Simulation summary

fcc Ar, under biaxial strain of +0.8% in the (111) plane | SCAN+rVV10 | electron effective mass: 0.54 m₀; vs lab value: unstrained Ar (solid, Fm-3m): electron mass = 0.45 m_e (from Wannier series of CH3I impurity, impurity exciton spectra)
Sn3Au2 (space group P6_3/mmc) | SCAN (remark: doubtful: it includes the strain energy of another functional's geometry) | heat of formation: -0.19 eV per atom
AlZnY (space group P6_3/mmc) | DFT-PBEsol | heat of formation: -0.48 eV per atom
L12 Fe3Ge | MACE-MPA-0 (machine-learned potential) | cell volume per atom: 12.2 Å³/atom; vs lab value: Fe3Ge (P63/mmc): volume = 12.21 Å³/atom (diffraction)
Ag3VSe4 (space group Imm2) | BEEF-vdW | net magnetization: 0.06 μB per atom
TaRuCoGa (space group P-42m) | MACE-MPA-0 (machine-learned potential) | bulk modulus B0: 253 GPa
NiCoTa (space group Cmcm) | RPA@r2SCAN | heat of formation: -0.19 eV per atom
Pt2VSSe5 (space group Cm) | v2-sregTM | net magnetization: 0.11 μB per atom
CoRh2W (space group Ama2) | hybrid DFT (HSE06) | computed E_gap: 0.00 eV
CoIrMnGe (space group F-43m) | r2SCAN+SOC | net magnetization: 1.25 μB per atom
calcite-type FeBO3 | DFT-PBEsol | cell volume per atom: 8.8 Å³/atom; vs lab value: volume = 8.95 Å³/atom (diffraction)
cubic GeTe (space group Fm-3m), pressurized to 2 GPa | vdW-DF | elastic stiffness c11: 135.2 GPa
C7H8O2Te (space group P-1), pressurized to 2 GPa | DFT (LDA) | computed E_gap: 1.60 eV
VTi2CN2 (space group I4mm), pressurized to 8 GPa | DFT (r2SCAN) | density of electronic states g(E) within roughly 0.4 eV on either side of the Fermi level: 0.459 states/eV per atom
Cu2SrO2 (space group I4_1/amd), under biaxial strain of +1.5% in the (110) plane | GW (G0W0@r2SCAN) | computed E_gap: 2.41 eV; vs lab value: unstrained Cu2SrO2 (I41/amd): band gap = 3.34 eV (polycrystal, spectroscopic ellipsometry)
MnP-type MoAs, (001) biaxial strain, ε∥ = +2%, ε⊥ = 0 | MS1 | density of electronic states g(E) within roughly 0.2 eV on either side of the Fermi level: 0.572 states/eV per atom
PbIr7 (space group Fm-3m) | DFT-PBEsol | isotropic aggregate VP: 5.078 km/s | shear sound speed (polycrystalline): 2.838 km/s | Debye temperature from elastic constants: 381.8 K
Li9NTe3 (space group Pm-3m) | PBE0-1/3 | computed minimum direct band gap: 3.794 eV
Zn3Be3Se5Te (space group P3m1) | hybrid DFT (HSE06) | cell volume per atom: 21.0 Å³/atom
SrWF6 (space group C2/m) | DFT (r2SCAN) (remark: doubtful: it relaxed to a cell whose proportions differ from the given one's by over 8%) | hole conductivity effective mass (directional harmonic mean): 6.664 m₀ | total-energy difference E − E_P312: -46.83 meV/atom
HfTiNbGe (space group P4mm) | PET-MAD-S 1.6 (machine-learned potential) | elastic stiffness c44: 60.03 GPa | Poisson's ratio (Voigt–Reuss–Hill average): 0.350 | isotropic aggregate VP: 4.368 km/s | shear sound speed (polycrystalline): 2.100 km/s | Debye temperature from elastic constants: 269.3 K
SnPt2Si (space group P2_1/m) | r2SCAN-L | computed E_gap: 0.00 eV
CaSO (space group Imm2) | MS1 | heat of formation: -1.85 eV per atom
VSi2C3 (space group Cm) | DFT (r2SCAN) | heat of formation: -0.10 eV per atom